| crystal | symmetry | case | measured | functional | remark | result |
|---|---|---|---|---|---|---|
| ZnTiGa2 | P4/mmm, no. 123 | - | - | DFT-HSE06 | - | formation energy per atom -0.4 eV/atom |
| ScSbO3 | R3m, no. 160 | - | - | PBE0 | - | atomic volume 15 Å³/atom |
| HfNb2TaN4 | P3m1, no. 156 | - | - | HSE12+SOC | - | theoretical band gap E_g 0.0 eV |
| LiTaIrIn | F-43m, no. 216 | - | - | r2SCAN50 | - | theoretical minimum direct band gap 4.051 eV |
| NbPt2S2Se4 | P3m1, no. 156 | - | - | r2SCAN+rVV10 | without LO-TO splitting | ω_max(Γ) 345 cm-1 |
| SrHfCoAs2 | I-4m2, no. 119 | - | - | DFT-r2SCAN | - | density of electronic states g(E) within roughly 0.2 eV on either side of the Fermi level 0.380 states/eV per atom; electron spin polarization in an energy window around E_F -75.13 %; maximum atom-resolved spin moment 1.550 Bohr magnetons |
| HfCu2Al | Fm-3m | on the lattice of TiCu2Al | - | DFT-HSE06 | - | density of electronic states g(E) within roughly 0.2 eV on either side of the Fermi level 0.226 states/eV per atom; average Fermi velocity 9.785 10⁵ m/s |
| Ca2NiAuIn4 | Amm2, no. 38 | - | - | MACE-MPA-0 (machine-learned potential) | - | formation energy per atom -0.5 eV/atom |
| LaPdMnGe2 | I-4m2, no. 119 | - | - | WC | - | net magnetization 0.8 μB/atom |
| MgZn2S2Te | Imm2, no. 44 | -1.6% uniaxial strain along [100] | - | PET-OMAD-S (machine-learned potential) | - | atomic volume 23 Å³/atom |
| Mg3ZnO4 | Cmmm, no. 65 | at 4 GPa | - | rigid-ion Morse (force field) | - | atomic volume 9 Å³/atom |
| TiRu2Ge | Fm-3m, no. 225 | - | - | vdW-DF-C09 | - | atomic volume 14 Å³/atom |
| Cu2CdSnSe4 | I-42m | on the lattice of Cu2ZnSnSe4 | unstrained Cu2CdSnSe4 (I-42m): band gap = 0.89 eV | DFT (LDA) | - | theoretical band gap E_g 0.0 eV |
| Ta4N3 | I4/mmm | +2.4% uniaxial strain along [001], other dimensions held | - | DFT-r2SCAN | - | mean nearest-neighbor separation 2.194 angstrom; minimum first-shell distance around Ta 2.190 angstrom; longest Ta–X distance (X = first-shell neighbor) 2.365 angstrom |
| In3GaS6 | R3, no. 146 | - | - | MACE-MPA-0 (machine-learned potential) | - | Hill-averaged shear modulus G_H 21.21 GPa; Young's modulus E in the Hill approximation 58.26 GPa; C11 118.5 GPa; C12 73.96 GPa; C13 48.61 GPa; C33 114.2 GPa |
| FeRhCoSi | F-43m, no. 216 | +1% uniaxial strain along [001] | - | DFT-HSE06 | - | theoretical band gap E_g 0.0 eV |